DFT results

compound	symmetry	system	method	remark	top zone-centre optical mode [cm-1]	expt.
1T-HfS2	P-3m1	+0.5% biaxial strain in the (0001) plane	LDA	without LO-TO splitting	341	unstrained HfS2 (1T, P-3m1): highest zone-centre phonon 337.4 cm⁻¹ (single crystal, 300 K, Raman scattering)
ordered Hg0.5Zn0.5SiP2	#82	-	PBEsol	without LO-TO splitting	488	-
FePdSc2	#123	-	r2SCAN	without LO-TO splitting	332	-
molybdenum diphosphide (MoP2)	#12	lattice fixed to that of NbP2	r2SCAN	without LO-TO splitting	367	-
As6In7P	#160	-	r2SCAN	without LO-TO splitting	316	-
AgCu2NaSe2	#164	-	PBEsol	without LO-TO splitting	187	-
ordered TiPtNiIn0.5Al0.5	#115	ε_[001] = -0.5%, uniaxial	SevenNet-0 (machine-learned potential)	without LO-TO splitting	285	-
RhPtGe	F-43m	-	PBEsol	without LO-TO splitting	248	-
NiAs-type CuSn	#194	+3% shear, axes [0001] and [11-20]	HSE06	without LO-TO splitting	225	-
ordered Hg0.6Cd0.4Se	#160	-	r2SCAN	without LO-TO splitting	186	-
As3BN4	#215	lattice fixed to that of In3BN4	SOGGA	without LO-TO splitting	708	-
AgBMgRh2	#123	-	PBEsol	without LO-TO splitting	588	-
CsHgBiBr3Cl3	P1	-	r2SCAN	without LO-TO splitting	244	-
NaCl-type scandium monosulphide	-	ε_[001] = -1.5%, uniaxial	PBEsol	without LO-TO splitting	358	-
Cu2LaSc	#123	lattice fixed to that of LaScZn2	BEEF-vdW	without LO-TO splitting	163	-
Ca2Cl6Sr	#189	-	vdW-DF2	without LO-TO splitting	239	-